crystal, space group, case, functional, remark, result, expt.
BaAg2O2, #141, same cell size and shape as SrAg2O2, DFT-PBEsol, -, CBM effective mass 0.21 m0, -
ordered Mg0.5Zn0.5O, #156, at 5 GPa, GW (G₀W₀@PBE), -, calculated band gap 3.54 eV, "Mg0.5Zn0.5O (alloy, P63mc): band gap 4.5 eV (film)"
Pb4SSeTe2, Pmm2, +0.8% biaxial strain in the (001) plane, hybrid DFT (HSE06), "doubtful: the step to a band edge, which was taken from another method's bands, may not hold here", calculated E_g^dir 1.043 eV, -
GeSi3C3Sn, #156, "ε_[1-100] = +0.5%, uniaxial", revPBE+D3(BJ), -, calculated band gap 0.00 eV, -
TiTa5Ru6, #10, at 12 GPa, PET-OMat-S (machine-learned potential), -, volume 15.1 Å^3/atom, -
KLaSn2O6, I-42m, -1.5% biaxial strain in the (001) plane, PBEsol+D3, -, CBM effective mass 0.30 m0, -
L12 MnPt3, #221, -, PW91, -, spin polarization P close to the Fermi level 26.85 %; maximum local spin moment 3.767 Bohr magnetons, "ordered moment 3.6 μB (Cu3Au type, for Mn, 77 K, neutron diffraction and magnetization)"
CoPd2Pt, #10, -, PET-OMat-S (machine-learned potential), -, volume 14.5 Å^3/atom, -
selenium disulphide (SeS2), #5, -1% (010) biaxial strain, PET-MAD-S 1.6+D3(BJ) (machine-learned potential), doubtful: it relaxed to a cell whose proportions differ from the given one's by over 8%, volume 26.0 Å^3/atom, -
NaCl-type lithium hydride, -, -2% (001) biaxial strain, DFT-PBEsol, -, static dielectric constant 14.0, unstrained LiH (Fm-3m): static permittivity 12.9 (table mostly at 300 K)
La2Zn17, #166, "ε_[1-100] = +0.75%, uniaxial", PET-OMat-S (machine-learned potential), -, volume 17.0 Å^3/atom, unstrained La2Zn17 (R-3m): volume 16.89 Å³/atom (diffraction)
AgGaO2, R3m, -, DFT (LDA), -, Fermi-surface average of v_F 1.332 10⁵ m/s, -